Calculated properties

## rhombohedral GeSb2Te4 (space group R-3m)
rVV10 results
formation energy: 0.00 eV/atom
observed: formation enthalpy = -0.1172 eV/atom (layered tetradymite-like, 298 K, silver-saturated, extrapolated from 455-505 K, EMF of galvanic cells)

## rhombohedral AgBiS2 (space group R-3m)
DFT-PBEsol results
volume: 28.0 Å³/atom
observed: AgBiS2 (P-3m1): volume = 22.79 Å³/atom (diffraction)

## monoclinic SnSiGe (space group Cm), -0.8% biaxial strain in the (100) plane
DFT-PBE results
energy relative to the unstrained cell: 1.357 meV/atom
mean in-plane stress, positive in tension: -1.038 GPa

## InGaPAs (space group Pmm2)
PW91 results
volume: 25.0 Å³/atom

## hexagonal BN (space group P-6m2)
DFT (LDA) results
calculated band gap: 4.24 eV
observed: optical gap = 6.04 eV (deep-UV cryogenic micro-photoluminescence of the exciton)

## rhombohedral Pb2HfSnO6 (space group R3m)
DFT-PBEsol results
volume: 13.9 Å³/atom

## NiSi2 (space group Fm-3m), -1.5% uniaxial strain along [110]
DFT-PBE results
calculated band gap: 0.00 eV

## tetragonal NbZrO4 (space group P-4m2)
BLYP results
calculated band gap: 0.00 eV

## cubic CdCuAl4O8 (space group F-43m), -1% biaxial strain in the (001) plane
SevenNet-0 (machine-learned potential) results
energy relative to the unstrained cell: 0.944 meV/atom
mean in-plane stress, positive in tension: -1.474 GPa

## 1T-HfSe2, +1.5% biaxial strain in the (0001) plane, other dimensions held
GW (G0W0@LDA) results
calculated smallest direct gap: 1.937 eV
observed: unstrained HfSe2 (1T, P-3m1): smallest direct gap = 2.02 eV (reflectivity)

## cubic SrB6 (space group Pm-3m)
DFT-PBE results
shear modulus (Hill average): 110.6 GPa
Young's modulus (Hill average): 265.4 GPa
elastic constant C11: 413.7 GPa
elastic constant C12: 14.22 GPa
elastic constant C44: 72.77 GPa
Poisson's ratio (Hill average): 0.200

## trigonal HgGe2Br6 (space group P-3m1)
rVV10 results
shear modulus (Hill average): 8.52 GPa
Young's modulus (Hill average): 22.58 GPa
elastic constant C11: 42.03 GPa
elastic constant C12: 17.93 GPa
elastic constant C13: 13.17 GPa

## orthorhombic ordered Hf0.5Zr0.25Ti0.25O2 (space group Pmm2), +1% biaxial strain in the (001) plane
MACE-MPA-0 (machine-learned potential) results
volume: 20.4 Å³/atom

## Ge3Sn (space group P-4m2), +1.2% uniaxial strain along [110]
GFN1-xTB (tight binding) results
energy relative to the unstrained cell: 0.736 meV/atom
uniaxial stress, positive in tension: 0.741 GPa

## RuCo2PtSi8 (space group R3m)
DFT (LDA) results
density of states within about 0.4 eV of the Fermi level: 0.348 states/eV per atom

## monoclinic ZrO2 (space group C2/m)
SevenNet-l3i5 (machine-learned potential) results
shear modulus (Hill average): 42.81 GPa
Young's modulus (Hill average): 117.6 GPa
observed: ZrO2 (monoclinic, P21/c): shear modulus = 96 GPa (polycrystal, 298 K); ZrO2 (phase not stated): Young's modulus = 200 GPa (ceramic, in tension)